We ran GGA-PBEsol on HgLiAs (F4̄3m) and found that its density ρ is 7.554 g cm⁻³, its mean nearest-neighbour (NN) spacing is 2.722 angstrom, its a-axis length is 6.286 angstrom and its mean Hg-site bond distance (CN = 4) is 2.722 angstrom.
When MoVC (R3m) is calculated with GGA-PBEsol, the c44 is 0.43 GPa.
We ran r²SCAN on 4H-silver and found that its cell volume per atom is 17.3 Å^3/atom. In the lab, it shows a volume of 18.04 Å³/atom (diffraction).
When ordered Zn₀.₇₅Cd₀.₂₅O (Pm3̄m) is calculated with PET-OMAD-S (machine-learned potential), the Debye temperature from elastic wave velocities is 450.3 K.
When hcp yttrium (P6₃/mmc) is calculated with GGA-PBE, the calculated band-gap energy is 0.00 eV. As measured, Y (P63/mmc) has a band gap of 0 eV (α, a metal, no gap).
When antifluorite sodium sulfide (Fm3̄m) is calculated with GGA-PBEsol, the density ρ is 1.885 g cm⁻³, the mean nearest-neighbour (NN) spacing is 2.816 angstrom, the a-axis length is 6.503 angstrom and the mean Na-site bond distance (CN = 4) is 2.816 angstrom. In experiments on Na2S (Fm-3m), the density is 1.856 g/cm³ (C1) and a = 6.53 Å (fluorite, X-ray diffraction).
We ran GW (G0W0 from PBE) on zinc-blende AlP (F-43m) (+2.4% uniaxial strain along [001], other dimensions held) and found that its calculated direct band gap is 3.960 eV. In the lab, unstrained AlP (zincblende, F-43m) shows a smallest direct gap of 3.63 eV (4 K, optical).
When cubic rubidium sulfide (at 8 GPa) is calculated with GGA-PBEsol, the calculated direct band gap is 3.033 eV.
We ran GGA-PBEsol on L12 Pt3Sn (Pm-3m) (at 3 GPa) and found that its average DOS within approximately ±0.2 eV of the Fermi level is 0.303 states/eV per atom, its mean carrier speed at the Fermi energy is 3.129 10⁵ m/s, its shear modulus (VRH average) is 73.65 GPa, its Young's modulus (Voigt–Reuss–Hill average) is 201.0 GPa, its c11 is 326.4 GPa and its c12 is 207.6 GPa.
We ran GGA-PBEsol on wurtzite MgSe (P63mc) and found that its m_e* is 0.19 m0.
We ran GGA-PBE on Au₃Mo (Fm3̄m) (remark: not the ground state; doubtful) and found that its average DOS within approximately ±0.4 eV of the Fermi level is 0.976 states/eV per atom and its spin polarization ratio near the Fermi energy is 38.72 %.
We ran GGA-PBE on rock-salt calcium telluride and found that its incompressibility is 37 GPa. In experiments on it, the bulk modulus is 41.8 GPa (high-pressure X-ray diffraction).
When rock-salt ZrB (Fm-3m) is calculated with PET-OMAD-S (machine-learned potential), the cell volume per atom is 14.4 Å^3/atom.
We ran WC on ordered Si₀.₅Ge₀.₂₅Sn₀.₂₅ (P4̄m2) (+2% biaxial strain in the (001) plane) and found that its strain energy is 7.055 meV/atom and its half-trace of the in-plane stress tensor (compression negative) is 2.182 GPa.
We ran HSE06@PBE on Al₂GaSb₃ (P3m1) and found that its calculated direct band gap is 1.133 eV.
When MgZnSe2 (R3m) is calculated with LDA, the lowest zone-center optical phonon frequency (negative if imaginary) is 51.35 cm-1.